DFT results

Task: estimate the r2SCAN result for potassium cobalt fluoride (KCoF3) (I4/mcm, No. 140).
Answer: maximum atomic magnetic moment μ_max 2.54 μ_B, magnetic polarization J 0.00 T and energy advantage of parallel spin alignment over the best alternative arrangement -79 meV per magnetic atom
Experimentally, KCoF3 (Pm-3m) has an ordered moment of 3.33 μB (powder, for Co, neutron diffraction).

Task: estimate the r2SCAN result for calcium lead iridium oxide (CaPb2IrO6) (P21/c, No. 14).
Answer: maximum atomic magnetic moment μ_max 0.93 μ_B, magnetic polarization J 0.00 T, modulus of the electron spin polarization P(E_F) 0.0 % and energy advantage of parallel spin alignment over the best alternative arrangement -134 meV per magnetic atom

Task: estimate the r²SCAN+rVV10 result for ZrTiF6 (R-3).
Answer: maximum atomic magnetic moment μ_max 1.28 μ_B, magnetic polarization J 0.18 T and energy advantage of parallel spin alignment over the best alternative arrangement 22 meV per magnetic atom

Q: What does r2SCAN give for potassium gadolinium telluride (KGdTe4) (P4/nbm, No. 125)?
A: The maximum atomic magnetic moment μ_max is 7.07 μ_B, the magnetic polarization J is 0.00 T and the energy advantage of parallel spin alignment over the best alternative arrangement is -3 meV per magnetic atom.

Q: What does r²SCAN+U+rVV10 give for Cs2MnPdCl6 (I4/mmm)?
A: The maximum atomic magnetic moment μ_max is 4.30 μ_B, the magnetic polarization J is 0.00 T and the energy advantage of parallel spin alignment over the best alternative arrangement is -24 meV per magnetic atom.

Q: What does r2SCAN give for gadolinium rhodium cadmium boride (GdRh5Cd3B) (P2/m, No. 10)?
A: The maximum atomic magnetic moment μ_max is 7.05 μ_B, the magnetic polarization J is 0.00 T, the modulus of the electron spin polarization P(E_F) is 0.0 % and the energy advantage of parallel spin alignment over the best alternative arrangement is 0.0 meV per magnetic atom.

Task: estimate the r2SCAN result for thallium iron chloride (Tl3FeCl5) (I4/mcm, No. 140).
Answer: maximum atomic magnetic moment μ_max 3.38 μ_B, magnetic polarization J 0.00 T and energy advantage of parallel spin alignment over the best alternative arrangement 0.0 meV per magnetic atom

Q: What does r2SCAN give for YCo4Ni (P63/mmc)?
A: The maximum atomic magnetic moment μ_max is 1.87 μ_B, the magnetic polarization J is 0.95 T, the modulus of the electron spin polarization P(E_F) is 64 % and the energy advantage of parallel spin alignment over the best alternative arrangement is 77 meV per magnetic atom.

Q: What does r²SCAN+U give for potassium iron thorium oxide (KFeThO4) (P4/nmm, No. 129)?
A: The maximum atomic magnetic moment μ_max is 3.62 μ_B, the magnetic polarization J is 0.00 T and the energy advantage of parallel spin alignment over the best alternative arrangement is -104.1 meV per magnetic atom.

Q: What does r²SCAN+rVV10 give for scandium nickel boride (ScNi2B2) (I4/mmm, No. 139) (remark: the magnetic order is undecided)?
A: The maximum atomic magnetic moment μ_max is 0.11 μ_B, the magnetic polarization J is 0.06 T, the modulus of the electron spin polarization P(E_F) is 13 % and the energy advantage of parallel spin alignment over the best alternative arrangement is 1 meV per magnetic atom.

Task: estimate the r2SCAN result for UNiGe (Pnma).
Answer: maximum atomic magnetic moment μ_max 2.14 μ_B, magnetic polarization J 0.00 T, modulus of the electron spin polarization P(E_F) 0.0 % and energy advantage of parallel spin alignment over the best alternative arrangement -42 meV per magnetic atom

Task: estimate the r²SCAN+U result for sodium hexafluorochromate(III) (Na3CrF6) (P21/c, No. 14) (remark: the magnetic order is undecided).
Answer: maximum atomic magnetic moment μ_max 2.41 μ_B, magnetic polarization J 0.29 T and energy advantage of parallel spin alignment over the best alternative arrangement 0.0 meV per magnetic atom